Computed values

When unstrained C (diamond, Fd-3m) is measured, the smallest direct gap is 7.3 eV (298 K).
Q: What does DFT-PBE give for C in Fd-3m (-1% biaxial strain in the (001) plane)?
A: The computed direct band gap is 5.596 eV.

Q: What does GW (G0W0 from PBEsol) give for cubic rubidium selenide (at 2 GPa)?
A: The computed direct band gap is 4.057 eV.

Task: estimate the GW (G0W0 from PBEsol) result for B2NP in P-4m2 (-0.5% uniaxial strain along [001]).
Answer: computed direct band gap 1.304 eV

Task: estimate the HSE06@PBE result for Ga2AlP2Sb in Cm.
Answer: computed direct band gap 1.467 eV

Task: estimate the PW91 result for ordered Sc0.5Al0.5N in P3m1 (+2.4% biaxial strain in the (0001) plane).
Answer: computed direct band gap 2.901 eV

Experimentally, unstrained BaF2 (Fm-3m) has a smallest direct gap of 11.0 eV (far-UV reflectance).
Task: estimate the WC result for cubic BaF2 in Fm-3m (-3% biaxial strain in the (111) plane).
Answer: computed direct band gap 7.099 eV

Experimentally, CdBr2 (R-3m) has a band gap of 4.5 eV.
Q: What does SCAN give for CdCl2-type cadmium bromide in R-3m?
A: The computed direct band gap is 3.515 eV.

In the lab, BAs (F-43m) shows a smallest direct gap of 4.12 eV (298 K, ellipsometry).
Task: estimate the DFT-PBEsol result for zinc blende boron arsenide.
Answer: computed direct band gap 3.259 eV

Experiment gives unstrained SrTe (Fm-3m) a smallest direct gap of 3.6 eV (optical spectroscopy).
Task: estimate the HSE06@PBE result for rock-salt SrTe in Fm-3m (-3% uniaxial strain along [001], other dimensions held).
Answer: computed direct band gap 3.124 eV

Task: estimate the DFT-r2SCAN result for Al3NP2 in P3m1 (+1.6% biaxial strain in the (11-20) plane, other dimensions held).
Answer: computed direct band gap 0.384 eV

Q: What does DFT (LDA) give for lithium cyanamide in I4/mmm (+1.8% shear strain between [100] and [001])?
A: The computed direct band gap is 3.412 eV.

Task: estimate the DFT (LDA) result for antifluorite lithium telluride in Fm-3m (-1.2% uniaxial strain along [111]).
Answer: computed direct band gap 3.074 eV

Experimentally, GaP0.5As0.5 (alloy, F-43m) has a smallest direct gap of 2.04 eV (polycrystal, 1e+17 carriers per cm³, 300 K, electroreflectance).
Task: estimate the DFT (LDA) result for ordered GaP0.5As0.5 in P-4m2 (on the lattice of Al2PAs).
Answer: computed direct band gap 0.952 eV

Task: estimate the PW91 result for GaIn2P3 in I-4m2.
Answer: computed direct band gap 0.853 eV

Experimentally, ZnSe0.5Te0.5 (alloy, F-43m) has a band gap of 2.12 eV.
Task: estimate the PBE0@PBE result for ordered ZnSe0.5Te0.5 in P-4m2.
Answer: computed direct band gap 2.606 eV

Task: estimate the DFT-HSE06 result for RbCaAs in P4/nmm.
Answer: computed direct band gap 2.395 eV